- Cs4ZrTe3Se (Pnma), gap: HSE06: the Bethe-Salpeter equation (on r2SCAN's bands, from HSE06's gap) first bright exciton energy (based on the HSE06 gap) 2.17 eV
- Li3GaAs2 (No. 64): r2SCAN V/N 18.1 Å^3/atom
- Cs2SnGe3O9 (P63/m): HSE06 calculated bandgap energy 4.80 eV
- SnGeF4 (No. 4): r2SCAN+rVV10 formation energy per atom -2.32 eV atom⁻¹
- SrCu (Cmcm): PBEsol density ρ 4.65 g/cm^3, total density of states (TDOS) at E_F 0.57 per eV per atom
- Y4Ge3 (No. 220): r2SCAN calculated bandgap energy 0.00 eV
- 2H-gallium monosulfide: G₀W₀@r2SCAN minimum over k of E_c(k) − E_v(k) in r2SCAN-based G0W0 3.13 eV, minimum direct gap minus fundamental gap from G0W0 on top of r2SCAN 0.38 eV; vs observed: smallest direct gap = 2.79 eV (powder, diffuse reflectance)
- Ca5Sb2O2 (No. 55): r2SCAN max(⟨m_e*⟩, ⟨m_h*⟩) 0.38 m₀